First-principles data

According to DFT-HSE06, V2CP MAX phase has a calculated energy gap of 0.00 eV.
According to MACE-MPA-0 (machine-learned potential), NbW2Ta3 (Cmm2, orthorhombic) has a lowest optical phonon frequency at Γ (imaginary shown as negative) of 43.54 1/cm.
At the MVS level, InScN2 (I41/amd, tetragonal) shows a hole effective mass m_h* harmonically averaged over directions of 0.585 m_0.
According to MACE-MPA-0 (machine-learned potential), Zn4AgInSc6 (I4/mmm, tetragonal) (remark: without LO-TO splitting) has a highest-frequency Γ mode without LO–TO splitting of 193 1/cm.
At the DFT-r2SCAN level, Al3GaO4 (C2) shows an average high-frequency dielectric constant of 4.109 and an isotropically averaged refractive index n(λ → ∞) of 2.027.
At the DFT-HSE06 level, tetragonal CuSrO2 ([110]–[001] shear strain: +6.75%) shows a lowest optical phonon frequency at Γ (imaginary shown as negative) of 132.2 1/cm.
According to DFT-PBEsol, vacancy-ordered double perovskite cesium hafnium chloride has a volume per atom of 30.8 Å^3/atom.
At the AM05 level, In4SrBa3N4 (I4mm, tetragonal) shows a density of states N(E) averaged over approximately E_F ± 0.4 eV of 0.223 states/eV per atom.
According to PET-OMat-S (machine-learned potential), Sc4HgSb4S (R3m, rhombohedral) (remark: without LO-TO splitting) has a highest-frequency Γ mode without LO–TO splitting of 367 1/cm.
According to DFT-PBEsol, Ag2CO3 (P21/m) (at 10 GPa) has a lowest optical phonon frequency at Γ (imaginary shown as negative) of 23.03 1/cm.
At the DFT-HSE06 level, SnInAgO4 (I-4, tetragonal) shows an electron band mass of 0.31 m_0.
According to rVV10, InBiSb2Te6 (R3m, rhombohedral) has a volume per atom of 34.2 Å^3/atom.
According to MS-PBEl, Mg2TeSe (P4/nmm) (2 + 2 superlattice) has an electron band mass of 0.27 m_0.
At the DFT-r2SCAN level, Cs2SrZn2Se2S2 (C2/m) shows a volume per atom of 29.8 Å^3/atom.
At the DFT-PBEsol level, FeVNb (Imma, orthorhombic) (biaxially strained by -2.4% in the (010) plane) shows a lowest optical phonon frequency at Γ (imaginary shown as negative) of 124.8 1/cm.
According to DFT-HSE06, B2Al4P5As (P3m1, trigonal) (biaxially strained by +0.75% in the (0001) plane) has a volume per atom of 18.1 Å^3/atom.
At the DFT-PBEsol level, thortveitite-type magnesium pyrophosphate shows a lowest optical phonon frequency at Γ (imaginary shown as negative) of 60.48 1/cm.
According to r2SCAN+SOC, GaIrCa2N (P4/mmm, tetragonal) has an E_f of -0.64 eV per atom.
At the DFT-r2SCAN level, GaAg2BSSe3 (P1, triclinic) shows a maximum first-shell bond length around silver of 2.772 Å.
According to DFT (LDA), IrNaCs2Cl6 (Fm-3m, cubic) (remark: doubtful: it includes the strain energy of another functional's geometry) has an E_f of -1.59 eV per atom.
At the HSE06+D3 level, AuPS2 (Cm, monoclinic) (uniaxial strain ∥ [001]: +1.6%) shows a calculated energy gap of 0.98 eV.
According to DFT-PBEsol, CaCdZn2S4 (Amm2) (+0.75% uniaxial strain along [100]) has a volume per atom of 23.0 Å^3/atom.
According to DFT-r2SCAN, In4Al2AsBi5 (P3m1) (on the lattice of In4Al2AsSb5) (remark: without LO-TO splitting) has a highest-frequency Γ mode without LO–TO splitting of 307 1/cm.
At the DFT-r2SCAN level, Ga6InP7 (Imm2, orthorhombic) shows a total (electronic + ionic) dielectric constant of 11.7.
According to v2-sregTM, Ca2RhNiZn (Imm2) (at 6 GPa) has a density of states N(E) averaged over approximately E_F ± 0.2 eV of 0.422 states/eV per atom.
At the PBEsol+DMFT level, TiS3 (titanium trisulfide) (Cmcm, orthorhombic) (+1.5% biaxial (010) strain at constant perpendicular cell length) shows a calculated energy gap of 0.35 eV. In experiments on unstrained TiS3 (P21/m), the band gap is 0.9 eV (77 K, photocurrent spectroscopy).
At the DFT-PBEsol level, GaYN2 (P-4m2, tetragonal) (uniaxial strain ∥ [100]: +1%) shows an energy difference ΔE with respect to the unstrained lattice of 0.548 meV/atom and a uniaxial stress (tension positive) of 1.325 GPa.
At the DSH level, Lu4Ba3O9 (R32, rhombohedral) ([11-20]–[1-100] shear strain: +3.6%) shows a calculated direct band gap of 6.016 eV. As measured, unstrained Lu4Ba3O9 (R3) has a band gap of 5.64 eV (powder, diffuse reflectance).
At the EV93 level, Mg2V2O7 (magnesium pyrovanadate) (C2/m, monoclinic) (biaxially strained by -0.5% in the (100) plane) shows an average high-frequency dielectric constant of 4.108 and an isotropically averaged refractive index n(λ → ∞) of 2.027.
According to DFT-PBEsol, La3NOS2 (C2/m) has a Hill shear modulus of 35.75 GPa, a modulus of elasticity (Hill average) of 91.04 GPa, an isotropic Poisson ratio (VRH) of 0.273, a polycrystalline longitudinal elastic wave velocity v_l of 4.590 km s⁻¹ and a polycrystalline transverse sound velocity of 2.563 km s⁻¹.
At the TPSSh level, AlGaAs2 (P21/m, monoclinic) (at the lattice parameters of GaAlP2) shows a calculated direct band gap of 0.760 eV.
According to DFT-PBEsol, Zn2Mg3O5 (Immm, orthorhombic) (remark: without LO-TO splitting) has a highest-frequency Γ mode without LO–TO splitting of 582 1/cm.